[HSE06 hybrid DFT] CuSiO3·H2O dioptase: elastic constant C33 = 176 GPa, elastic constant C44 = 45.4 GPa, elastic constant C66 = 43.5 GPa
[r2SCAN0] FeBaSi4O10 in P4/ncc: elastic constant C33 = 97.5 GPa, elastic constant C44 = 19.9 GPa, elastic constant C66 = 50.3 GPa
[r2SCAN+rVV10] CaCu5-type LaNi5 in P6/mmm: elastic constant C33 = 292 GPa, elastic constant C44 = 69.1 GPa, elastic constant C66 = 52.9 GPa [observed: C33 230 GPa (hexagonal), C44 59.9 GPa (hexagonal)]
[DFT-LDA] NaCl-type YSb: elastic constant C33 = 176 GPa, elastic constant C44 = 24.6 GPa, elastic constant C66 = 24.6 GPa
[r2SCAN+D3] Cs2HgCl4 in Pnma: elastic constant C33 = 13.2 GPa, elastic constant C44 = 1.8 GPa, elastic constant C66 = 1.4 GPa
[HSE06+D3] spinel Ga2ZnO4: elastic constant C33 = 281 GPa, elastic constant C44 = 122 GPa, elastic constant C66 = 122 GPa
[vdW-DF2] CaGeO3 perovskite in Pnma: elastic constant C33 = 255 GPa, elastic constant C44 = 94.5 GPa, elastic constant C66 = 116 GPa
[HSEsol] chalcopyrite GaAgSe2: elastic constant C33 = 73.8 GPa, elastic constant C44 = 25.8 GPa, elastic constant C66 = 30.4 GPa [observed: C33 70.7 GPa (inelastic neutron scattering), C44 21.2 GPa (inelastic neutron scattering), C66 24.7 GPa (inelastic neutron scattering)]
[HSE06+D3] C15 Al2Ca: elastic constant C33 = 135 GPa, elastic constant C44 = 50.2 GPa, elastic constant C66 = 50.2 GPa
[r2SCAN+rVV10] grossular (Al2Ca3Si3O12): elastic constant C33 = 333 GPa, elastic constant C44 = 105 GPa, elastic constant C66 = 105 GPa [observed: C44 102.9 GPa (grossular garnet, single crystal, 300 K)]
[RPBE] Zn2Ca in Imma: elastic constant C33 = 59.4 GPa, elastic constant C44 = 20.7 GPa, elastic constant C66 = 15.2 GPa
[vdW-DF2] AlB2-type TiB2: elastic constant C33 = 401 GPa, elastic constant C44 = 225 GPa, elastic constant C66 = 266 GPa [observed: C33 440 GPa (single crystal), C44 260 GPa (single crystal, dynamic resonance), C66 302.7 GPa (resonant ultrasound spectroscopy)]